DFT results

Task: estimate the PBEsol+D3(BJ) result for the point defect V_Ba⁰ in BaAgIn6 intermetallic (space group P4/mmm) (periodic cell with 32 atoms).
Answer: density of electronic states g(E) within roughly 0.4 eV on either side of the Fermi level 0.362 states/eV per atom

Task: estimate the r2SCAN+rVV10 result for the point defect Bi_Se (site 4 of 4) in ordered PtS0.25SeTe0.75 (space group P1) (site fraction 1/8) (remark: doubtful: the average over energy may be far from the value at the Fermi level itself, and can even change the other way).
Answer: density of electronic states g(E) within roughly 0.4 eV on either side of the Fermi level 0.304 states/eV per atom

Q: What does DFT (r2SCAN) give for gamma′-tetracobalt nitride?
A: The density of electronic states g(E) within roughly 0.4 eV on either side of the Fermi level is 0.872 states/eV per atom, the spin polarisation in the vicinity of the Fermi level is -77.88 % and the largest single-site spin moment (m_max) is 2.074 μB.
When Co4N (Pm-3m) is measured, the ordered moment is 1.48 μB (film, for Co, 300 K, XMCD).

Task: estimate the DFT (PBEsol) result for P substituting for C in TaMo4CN4 (space group P3m1) (1 in 4).
Answer: density of electronic states g(E) within roughly 0.4 eV on either side of the Fermi level 0.416 states/eV per atom

Q: What does DFT (r2SCAN) give for the point defect Au_Zn⁰ in NiAu2Zn intermetallic (space group P4/mmm) (periodic cell with 32 atoms)?
A: The density of electronic states g(E) within roughly 0.4 eV on either side of the Fermi level is 0.458 states/eV per atom.

Task: estimate the DFT (r2SCAN) result for Au substituting for Pd (site 2 of 2) in Pd2Al (space group Pnma) (1 in 16).
Answer: density of electronic states g(E) within roughly 0.4 eV on either side of the Fermi level 0.333 states/eV per atom

Task: estimate the DFT (r2SCAN) result for the point defect V_Ag⁰ in Pd7Ag intermetallic (space group Fm-3m) (periodic cell with 32 atoms).
Answer: density of electronic states g(E) within roughly 0.4 eV on either side of the Fermi level 1.346 states/eV per atom

Q: What does rev-vdW-DF2 give for the point defect La_Al⁰ in LaScAl2 intermetallic (space group Fm-3m) (periodic cell with 64 atoms)?
A: The density of electronic states g(E) within roughly 0.4 eV on either side of the Fermi level is 0.563 states/eV per atom.